Calculated properties

Calculations on YAgSe2 (P-421m) with DFT-PBEsol (remark: without LO-TO splitting) yield a top optical phonon of 199 cm-1.
Calculations on Hf2GeN (P63/mmc) (-1.2% biaxial strain in the (0001) plane) with DFT-PBEsol (remark: without LO-TO splitting) yield a top optical phonon of 559 cm-1.
With SevenNet-l3i5 (machine-learned potential), we obtain for sodium bismuth tetrafluoride (#141) (on the lattice of AgBiF4) (remark: without LO-TO splitting) a top optical phonon of 378 cm-1.
Calculations on CoGeSi (#216) with DFT-PBEsol (remark: without LO-TO splitting) yield a top optical phonon of 297 cm-1.
With DFT-r2SCAN, we obtain for ScAgS2 (R-3m) (remark: without LO-TO splitting) a top optical phonon of 389 cm-1.
Calculations on AgNi2Cu3 (#191) with DFT-PBEsol (remark: without LO-TO splitting) yield a top optical phonon of 378 cm-1.
Calculations on carbon dioxide (#136) (at 4 GPa) with r2SCAN+D3(BJ) (remark: without LO-TO splitting) yield a top optical phonon of 2379 cm-1. Measurements on CO2 (alpha-CO2 (cubic), Pa-3) find a highest zone-centre phonon of 2344 cm⁻¹ (film, 65 K, infrared transmission spectroscopy).
With DFT-PBEsol, we obtain for rutile-type zirconium(IV) oxide (at 4 GPa) (remark: without LO-TO splitting) a top optical phonon of 790 cm-1. As measured, ZrO2 (monoclinic, P21/c) at ambient pressure has a highest zone-centre phonon of 753 cm⁻¹ (powder, Raman spectroscopy).
Calculations on CdZn7Se2Te6 (#25) with DFT-PBEsol (remark: without LO-TO splitting) yield a top optical phonon of 205 cm-1.
Calculations on Ni5InP (#123) with DFT-PBEsol (remark: without LO-TO splitting) yield a top optical phonon of 395 cm-1.
Calculations on CsRb2Ir3O6 (#8) with DFT-HSE06 (remark: without LO-TO splitting) yield a top optical phonon of 610 cm-1.
With DFT-HSE06, we obtain for Zr2CuSn (#123) (on the lattice of Ti2CuSn) (remark: without LO-TO splitting) a top optical phonon of 300 cm-1.
Calculations on Rb2AcYSe4 (#10) with DFT-r2SCAN (remark: without LO-TO splitting) yield a top optical phonon of 176 cm-1.
Calculations on BaBiSe3 (Imma) with DFT-HSE06 (remark: without LO-TO splitting) yield a top optical phonon of 188 cm-1.
With PET-OMAD-S (machine-learned potential), we obtain for BaSrAgBi (#216) (+4.5% biaxial strain in the (111) plane) (remark: without LO-TO splitting) a top optical phonon of 102 cm-1.
Calculations on AgCdAsO4 (#82) with DFT-PBEsol (remark: without LO-TO splitting) yield a top optical phonon of 778 cm-1.